Simulation summary

Task: estimate the GGA-PBEsol result for the V-Al compound VAl (P-6m2, hexagonal) (+4.5% equibiaxial strain in (0001), other strain components zero) (remark: without LO-TO splitting).
Answer: highest phonon wavenumber at q = 0 (without LO–TO splitting) 342 cm-1

Q: What does PET-MAD-S 1.6 (machine-learned potential) give for zinc-blende HgSe (F-43m) (at 1 GPa) (remark: without LO-TO splitting)?
A: The highest phonon wavenumber at q = 0 (without LO–TO splitting) is 118 cm-1.
In the lab, HgSe (F-43m) at ambient pressure shows a highest zone-centre phonon of 133 cm⁻¹ (90 K, Raman scattering).

Q: What does vdW-DF-cx give for cubic titanium dioxide (Fm-3m, cubic) (remark: without LO-TO splitting)?
A: The highest phonon wavenumber at q = 0 (without LO–TO splitting) is 581 cm-1.
Measurements on TiO2 (rutile, P42/mnm) find a highest zone-centre phonon of 826 cm⁻¹ (Raman-active B2g mode).

Task: estimate the PET-OMat-S (machine-learned potential) result for Co3Ge2Se2 (R-3m, rhombohedral) (remark: without LO-TO splitting).
Answer: highest phonon wavenumber at q = 0 (without LO–TO splitting) 365 cm-1

Q: What does GGA-PBE give for cristobalite-like boron arsenate (under uniaxial strain of +2% in the [110] direction) (remark: without LO-TO splitting)?
A: The highest phonon wavenumber at q = 0 (without LO–TO splitting) is 926 cm-1.

Task: estimate the PET-OMAD-S (machine-learned potential) result for Cu2ZnPbS4 (I-42m) (remark: without LO-TO splitting).
Answer: highest phonon wavenumber at q = 0 (without LO–TO splitting) 310 cm-1

Task: estimate the PET-MAD-S 1.6 (machine-learned potential) result for VW2MoSi8 (P2/m) (remark: without LO-TO splitting).
Answer: highest phonon wavenumber at q = 0 (without LO–TO splitting) 444 cm-1

Task: estimate the PET-MAD-S 1.6+D3(BJ) (machine-learned potential) result for InGa2As3 (indium gallium arsenide) (P3m1, trigonal) ((10-10) biaxial strain, ε = +0.8%) (remark: without LO-TO splitting).
Answer: highest phonon wavenumber at q = 0 (without LO–TO splitting) 253 cm-1

Task: estimate the GGA-PBEsol result for the Zr-Au compound ZrAu2 (I4/mmm, tetragonal) (remark: without LO-TO splitting).
Answer: highest phonon wavenumber at q = 0 (without LO–TO splitting) 191 cm-1

Task: estimate the GGA-PBEsol result for CaF2 (Fm-3m) (+1% uniaxial strain along [001]) (remark: without LO-TO splitting).
Answer: highest phonon wavenumber at q = 0 (without LO–TO splitting) 321 cm-1
Experimentally, unstrained CaF2 (fluorite, Fm-3m) has a highest zone-centre phonon of 323 cm⁻¹ (single crystal, 300 K, Raman spectroscopy).

Q: What does CHGNet 0.3.0 (machine-learned potential) give for a sheet of ZrTe2 (-0.5% uniaxial strain along a shortest lattice vector) (remark: without LO-TO splitting)?
A: The highest phonon wavenumber at q = 0 (without LO–TO splitting) is 123 cm-1.

Q: What does PET-MAD-S 1.6 (machine-learned potential) give for SeMoO6 (P4/mmm, tetragonal) (remark: without LO-TO splitting)?
A: The highest phonon wavenumber at q = 0 (without LO–TO splitting) is 802 cm-1.

Q: What does MEAM (force field) give for the Mn-Fe-Co compound MnFe5Co (Cm, monoclinic) (remark: without LO-TO splitting)?
A: The highest phonon wavenumber at q = 0 (without LO–TO splitting) is 294 cm-1.

Q: What does r²SCAN give for Sn3S2Te (P-3m1, trigonal) (at the lattice parameters of Pb3S2Te) (remark: without LO-TO splitting)?
A: The highest phonon wavenumber at q = 0 (without LO–TO splitting) is 199 cm-1.

Task: estimate the PET-MAD-S 1.6 (machine-learned potential) result for Ga5PAs4 (I-4m2, tetragonal) (remark: without LO-TO splitting).
Answer: highest phonon wavenumber at q = 0 (without LO–TO splitting) 349 cm-1

Q: What does MACE-MPA-0 (machine-learned potential) give for CdCu3SnSiO8 (R3m) (remark: without LO-TO splitting)?
A: The highest phonon wavenumber at q = 0 (without LO–TO splitting) is 936 cm-1.